* hexagonal SrCoOSe in No. 186, compare: mixture: PBE against the same mixture energy above the competing phase assemblage with the Perdew-Burke-Ernzerhof functional 18 meV atom⁻¹
* GaAl3N4 in Pmn21: r2SCAN, from the elastic constants vL (polycrystal) 9.68 km/s, S-wave velocity VS of the polycrystalline aggregate 5.63 km/s, Debye temperature θD calculated from elastic constants 844 K
* cubic NaRhAs in No. 198: DFT (r2SCAN) cell volume per atom 21.9 Å³/atom
* orthorhombic HgBO2 in No. 64: r2SCAN+rVV10 mass density 7.75 g cm⁻³, E_coh 4.92 eV atom⁻¹
* tetragonal Ga2Se5 in No. 87: DFT (PBE) E_f -0.39 eV atom⁻¹
* LaAcGa2O6 in R32: hybrid DFT (HSE06) calculated minimum direct energy gap 5.26 eV
* rhombohedral K2FeIO6 in No. 166: DFT (r2SCAN) mass density 4.45 g cm⁻³, E_coh 3.69 eV atom⁻¹
* rhombohedral Li2NiMn3O8 in No. 166: DFT (PBE) E_f -1.72 eV atom⁻¹
* orthorhombic AgHgSI in No. 17: DFT (r2SCAN) cell volume per atom 30.2 Å³/atom [experimental value: AgHgSI (Pmma): volume 29.06 Å³/atom (diffraction)]
* Mg3Co2H12 in P-4m2: DFT (r2SCAN) E_f -0.26 eV atom⁻¹
* rhombohedral Sr2AuO2I in No. 166: r2SCAN+rVV10 E_f -2.10 eV atom⁻¹
* KCdAs in P-6m2: hybrid DFT (HSE06) calculated minimum direct energy gap 0.53 eV